Computed values

At the optB88-vdW level, AgCu2AsTe4 (No. 121) ((001) in-plane biaxial strain of +1.6%) shows a density of states within about 0.2 eV of the Fermi energy of 0.282 states/eV per atom. According to HSE06 hybrid DFT, CuAl5 (No. 2) has a density of states within about 0.2 eV of the Fermi energy of 0.281 states/eV per atom. According to GGA-PBEsol, β-ZrSi (Cmcm) (+3% biaxial strain in the (010) plane) has a density of states within about 0.2 eV of the Fermi energy of 0.326 states/eV per atom, an elastic strain energy of 30.79 meV per atom and a half-trace of the in-plane stress tensor (compression negative) of 8.912 GPa. According to HSEsol, LaNiZnGa2 (I-4m2) has a density of states within about 0.2 eV of the Fermi energy of 0.555 states/eV per atom. According to BEEF-vdW, Fe3Ge (Pm-3m) has a density of states within about 0.2 eV of the Fermi energy of 0.807 states/eV per atom, a mean Fermi velocity ⟨vF⟩ of 2.681 10⁵ m/s, a spin polarisation near the Fermi level of -34.25 % and a highest spin magnetic moment among all atomic sites of 2.251 Bohr magnetons. Experiment gives it an ordered moment of 2.2 μB (for Fe, magnetization and Mossbauer spectroscopy). At the GGA-PBEsol level, YSc3 (No. 194) shows a density of states within about 0.2 eV of the Fermi energy of 1.968 states/eV per atom. At the HSE06 hybrid DFT level, FeNiCu2 (No. 99) shows a density of states within about 0.2 eV of the Fermi energy of 0.330 states/eV per atom, a spin polarisation near the Fermi level of -39.30 % and a highest spin magnetic moment among all atomic sites of 3.255 Bohr magnetons. At the HISS level, HfC2 (P6/mmm) shows a density of states within about 0.2 eV of the Fermi energy of 0.215 states/eV per atom and a mean Fermi velocity ⟨vF⟩ of 10.88 10⁵ m/s. At the r2SCAN meta-GGA level, L12 Ni3Mn shows a density of states within about 0.2 eV of the Fermi energy of 0.475 states/eV per atom, a spin polarisation near the Fermi level of -30.11 % and a highest spin magnetic moment among all atomic sites of 3.615 Bohr magnetons. In the lab, Ni3Mn (Pm-3m) shows an ordered moment of 3.2 μB (for Mn, ordered alloy). At the PBEsol+SOC level, Eu2Cu2SiGe (No. 187) shows a density of states within about 0.2 eV of the Fermi energy of 2.139 states/eV per atom, a highest spin magnetic moment among all atomic sites of 6.350 Bohr magnetons and a maximum on-site orbital magnetic moment (absolute value) of 0.568 Bohr magnetons. At the r2SCAN+SOC level, TiRh5 (No. 65) (+2% uniaxial strain parallel to [001]) shows a density of states within about 0.2 eV of the Fermi energy of 1.030 states/eV per atom, an elastic strain energy of 4.338 meV per atom and a uniaxial stress (tension positive) of 4.992 GPa. At the HSE06 hybrid DFT level, MnCo2In (No. 225) shows a density of states within about 0.2 eV of the Fermi energy of 0.240 states/eV per atom, a spin polarisation near the Fermi level of 0.14 % and a highest spin magnetic moment among all atomic sites of 4.176 Bohr magnetons. According to MN15-L, LiSrZnF6 (No. 149) ((0001) in-plane biaxial strain of +1.5%) has a density of states within about 0.2 eV of the Fermi energy of 1.025 states/eV per atom. According to r2SCAN meta-GGA, Zr2HgN (No. 63) has a density of states within about 0.2 eV of the Fermi energy of 0.489 states/eV per atom. At the GGA-PBEsol level, Y3Fe2Cd (No. 123) (at the lattice parameters of Y3Fe2Zn) shows a density of states within about 0.2 eV of the Fermi energy of 1.289 states/eV per atom, a spin polarisation near the Fermi level of -58.09 % and a highest spin magnetic moment among all atomic sites of 1.601 Bohr magnetons. According to vdW-DF2, Y2PdAg (No. 225) has a density of states within about 0.2 eV of the Fermi energy of 0.789 states/eV per atom and a mean Fermi velocity ⟨vF⟩ of 4.915 10⁵ m/s.